| compound | symmetry | case | theory | remark | result | measured |
|---|---|---|---|---|---|---|
| MoNaF6 | Fm-3m | - | DFT-PBEsol | - | density of electronic states g(E) within roughly 0.2 eV on either side of the Fermi level 0.977 states/eV per atom; spin polarization near EF 100 %; largest atomic spin magnetic moment 0.820 Bohr magnetons | - |
| PdY2As2 | P63mc | - | DFT-HSE06 | doubtful: it includes the strain energy of another functional's geometry | formation enthalpy -1.57 eV atom⁻¹ | - |
| (001)-oriented Pt8Nb surface | I4/mmm | slab thickness = 5.9 Å | rMS-RPBEl | - | density of electronic states g(E) within roughly 0.2 eV on either side of the Fermi level 0.916 states/eV per atom | - |
| Ni8Zr3HfMg4 | I4/mmm | - | PET-OMat-S (machine-learned potential) | - | mean atomic volume 15.3 Å^3/atom | - |
| (010)-oriented Ni4La3Si2 surface | C2/m | slab thickness = 4.0 Å | DFT-HSE06 | - | calculated band-gap energy 0.00 eV | - |
| SrCa2LaIr | P4/mmm | - | DFT-r2SCAN | - | density of electronic states g(E) within roughly 0.4 eV on either side of the Fermi level 0.697 states/eV per atom | - |
| HgAgSBr | Pmma | point defect P_S, 1/8 substitution | DFT-r2SCAN | - | unit-cell parameter a 10.10 Å; unit-cell edge length b 4.467 Å; c lattice constant 9.761 Å; average distance from the dopant site to its 4 nearest neighbors 2.402 Å; per-atom volume change ΔV/V0 1.283 % | - |
| Ruddlesden-Popper Zn2K3F7 | - | point defect Ca_K (12-fold site), 1/6 substitution | DFT-r2SCAN | doubtful: the result may have an error that comes from the set-up or the analysis | average distance from the dopant site to its 12 nearest neighbors 2.749 Å | - |
| gray arsenic | - | - | r²SCAN+D3(BJ) | - | mean atomic volume 21.6 Å^3/atom | volume 21.53 Å³/atom (diffraction) |
| GaFe8Hf3 | Cm | - | vdW-DF2 | - | density of electronic states g(E) within roughly 0.4 eV on either side of the Fermi level 0.969 states/eV per atom; spin polarization near EF -11.17 %; largest atomic spin magnetic moment 1.558 Bohr magnetons | - |
| Ca2CoPt3Si4 | P-4m2 | neutral Si vacancy (site 2 of 3), 30-atom cell | HISS | doubtful: the cells may be in different spin or electronic states, so their differences needn't come from the stated change | density of electronic states g(E) within roughly 0.4 eV on either side of the Fermi level 0.347 states/eV per atom; spin polarization near EF 3.68 %; net magnetic moment of the simulation cell (spin only) 5.25 Bohr magnetons; largest atomic spin magnetic moment 1.842 Bohr magnetons | - |
| magnesium orthostannate (Mg2SnO4) | Cmc21 | - | DFT-HSE06 | - | D_calc 5.150 g/cm^3; mean distance to the closest neighbouring atom 2.050 Å; unit-cell parameter a 3.000 Å; unit-cell edge length b 9.905 Å; c lattice constant 10.04 Å; mean bond length at the Sn site for 6-fold coordination 2.073 Å | Mg2SnO4 (Fd-3m): density 4.74 g/cm³ |
| Mn4HfSc | F-43m | - | DFT-PBEsol | - | density of electronic states g(E) within roughly 0.4 eV on either side of the Fermi level 1.208 states/eV per atom; largest atomic spin magnetic moment 0.494 Bohr magnetons | - |
| RuMoHf2 | P4/mmm | - | r²SCAN+rVV10 | - | density of electronic states g(E) within roughly 0.4 eV on either side of the Fermi level 0.836 states/eV per atom | - |
| Fe2CaBa3O9 | P-3m1 | point defect Vac_Fe^0, simulation box of 30 atoms | DFT-r2SCAN | doubtful | net magnetic moment of the simulation cell (spin only) 2 Bohr magnetons | - |
| AuRu2La5 | Fmmm | point defect Ni_Ru, 1/8 substitution | DFT-r2SCAN | - | substitution energy E_sub 0.36 eV | - |
| ZnPd6Si | I4/mmm | - | PET-OMat-S (machine-learned potential) | - | lowest zone-centre optic mode frequency (negative when imaginary) 93.30 cm^-1 | - |
| 1T-niobium(IV) selenide | - | - | r²SCAN+rVV10 | - | unit-cell parameter a 3.489 Å; c lattice constant 6.281 Å | a = 3.53, c = 6.29 Å (CdI2 type, listed with 1050 C) |
| Sc3BC3 | - | (110) slab, about 12 Å thick, orientation given in the ordered crystal's axes, with zirconium in place of the outermost scandium | DFT-r2SCAN | - | density of electronic states g(E) within roughly 0.2 eV on either side of the Fermi level 0.263 states/eV per atom | - |
| (010)-oriented Bi2Sr2O2S3 surface | C2/m | slab thickness = 7.9 Å | DFT-HSE06 | - | surface energy per unit area 0.50 J/m2 | - |
| SnMoTi | I4/mmm | point defect Mo_Ti^0, simulation box of 30 atoms | DFT-HSE06 | - | density of electronic states g(E) within roughly 0.4 eV on either side of the Fermi level 0.568 states/eV per atom | - |
| AgAl3 | P4/nmm | (100) surface, 7.2 Å film | EAM (force field) | - | surface energy per unit area 1.08 J/m2 | - |
| AuCuPd6V | Cm | - | DFT-HSE06 | - | calculated band-gap energy 0.00 eV | - |
| IrLa4Se2S | P2/m | - | TM | - | density of electronic states g(E) within roughly 0.4 eV on either side of the Fermi level 0.666 states/eV per atom | - |
| MnHfSb2 | P-3m1 | (10-10) surface, 3.4 Å film | HSE12 | doubtful: it includes the strain energy of another functional's geometry | surface energy per unit area 0.95 J/m2 | - |
| NdH3O3 | P63/m | neutral Nd vacancy, 28-atom cell | LDA+U+SOC | - | density of electronic states g(E) within roughly 0.4 eV on either side of the Fermi level 0.394 states/eV per atom; net magnetic moment of the simulation cell (spin only) 5.705 Bohr magnetons; largest atomic spin magnetic moment 2.712 Bohr magnetons; largest magnitude of the atomic orbital moment μL 2.451 Bohr magnetons | - |
| Cu2SiTe3 | Cm | point defect Si_Te^0 (next to 2 Cu and 2 Si), simulation box of 30 atoms | DFT-HSE06 | - | density of electronic states g(E) within roughly 0.4 eV on either side of the Fermi level 0.196 states/eV per atom | - |
| SrRh2O6 | P-31m | neutral O interstitial, 27-atom cell | DFT-PBEsol | - | density of electronic states g(E) within roughly 0.4 eV on either side of the Fermi level 0.697 states/eV per atom; spin polarization near EF -1.41 %; net magnetic moment of the simulation cell (spin only) 5.164 Bohr magnetons; largest atomic spin magnetic moment 0.697 Bohr magnetons | - |
| AcYTl2Se4 | P2/m | - | DD-RSH-CAM | - | calculated max. energy gap near EF 2.177 eV; calculated HOMO-LUMO energy gap ΔEHL 2.177 eV | - |
| Sn2Cd2PSb3 | C2 | point defect In_Sn, 1/8 substitution | DFT-PBEsol | - | substitution energy E_sub 0.11 eV | - |
| (010)-oriented AuScBaSe3 surface | P21/m | slab thickness = 10.2 Å | DFT-HSE06 | - | mean distance to the closest neighbouring atom 2.649 Å; z_max − z_min of the slab's atomic positions 10.62 Å; smallest interatomic separation 2.457 Å | - |
| aluminum orthoniobate (AlNbO4) | I41md | (100)-oriented surface, slab thickness = 9.7 Å | r²SCAN+D3(BJ) | - | IP 7.61 eV | - |